Simulation summary

crystal, space group, system, method, remark, theoretical widest DOS gap near the Fermi level EF [eV], theoretical gap between the highest occupied and lowest unoccupied levels [eV], experimental value
α-SnS, Pnma, "C substituting for S, 1 in 16", OFR2, -, 0.793, 0.000, "undoped SnS (orthorhombic, Pnma): band gap = 1.1 eV (approximate)"
MgGaAlSe3Te, P1, "neutral Ga-on-Al antisite, 35-atom cell", DFT-HSE06, -, 2.748, 2.748, -
I₆Na₂SbTl, R3, "neutral Na monovacancy (site 1 of 2), calculated in a cell of 30 atoms", DFT-HSE06, -, 1.926, 0.000, -
BeHg₆Te₇, R3, "Zn dopant on a Hg site (site 1 of 2), 1 out of 12", r²SCANh+SOC, "doubtful: the k-mesh, or the interpolation on it, may be too coarse", 0.448, 0.448, -
ClFRb, I4/mmm, "neutral Rb monovacancy, calculated in a cell of 30 atoms", SOGGA, -, 3.090, 0.000, -
Al₆As₇B, R3m, -, r²SCANh, -, 1.097, 1.097, -
Al₂GaN₆Sc₃, Pm, "neutral N monovacancy (site 6 of 6), calculated in a cell of 24 atoms", OFR2, -, 0.804, 0.000, -
β-Ge₃N₄, P6₃/m, "Ta dopant on a Ge site, 1 out of 12", DFT-PBEsol, "doubtful: the moment doesn't fit the electron count, so bands are partly filled on this k-mesh", 2.002, 0.000, -
ordered GeS₀.₃₇₅Te₀.₆₂₅, Cm, "neutral Te monovacancy (site 3 of 3), calculated in a cell of 32 atoms", DFT-HSE06, -, 0.525, 0.525, -
B₅H₃O₁₁Sr₂, C2, "neutral B self-interstitial, calculated in a cell of 42 atoms", DFT-PBEsol, -, 3.614, 1.216, -
TlSbP2S6, P21, "Se substituting for S (site 4 of 6), 1 in 24", DFT-HSE06, -, 2.761, 2.761, "undoped TlSbP2S6 (P21): band gap = 2.34 eV (powder, diffuse reflectance)"
K4AuCuAs2, C2/m, "Ba substituting for K, 1 in 16", DFT-HSE06, -, 1.590, 0.000, -